Calculations on Ge1 Si1 Ti1 Zr1 (space group No. 6) (-1.6% uniaxial strain along [010]) with PBE yield a N(E) within ~0.4 eV of EF of 0.405 states/eV per atom.
Calculations on Cu1 Ti1 W2 (space group No. 160) (on the lattice of TiCuAl2) with PBE yield a N(E) within ~0.2 eV of EF of 1.141 states/eV per atom.
Measurements on Li2 O1 (antifluorite, Fm-3m) find a highest zone-centre phonon of 520 cm⁻¹ (powder, Raman spectroscopy). With PET-OMat-S (machine-learned potential), we obtain for Li2 O1 (space group No. 224) (remark: without LO-TO splitting) a highest phonon wavenumber at q = 0 (without LO–TO splitting) of 722 1/cm.
Calculations on SnSi4C5 (space group I-4m2) (+1.5% biaxial strain in the (001) plane, other dimensions held) with PBE (remark: doubtful) yield an orientationally averaged electronic relative permittivity εr,∞ of 7.723 and a long-wavelength index of refraction (isotropic average) of 2.779.
Calculations on Be2CuZnAl2 (space group Pm) with PBE yield a N(E) within ~0.4 eV of EF of 0.248 states/eV per atom.
Calculations on Ge7 Si6 Sn1 (space group No. 146) with PBEsol yield a hole effective mass (harmonic mean over directions) of 0.127 mₑ.
With r2SCAN+rVV10, we obtain for Sn9Si3O16 (space group C222) (-1.5% biaxial strain in the (001) plane) (remark: doubtful) a hole effective mass (harmonic mean over directions) of 1.457 mₑ.
In experiments on AlN (F-43m), the highest zone-centre phonon is 646 cm⁻¹ (film, infrared spectroscopic ellipsometry). With vdW-DF-C09, we obtain for wurtzite AlN (space group No. 186) (remark: without LO-TO splitting) a highest phonon wavenumber at q = 0 (without LO–TO splitting) of 708 1/cm.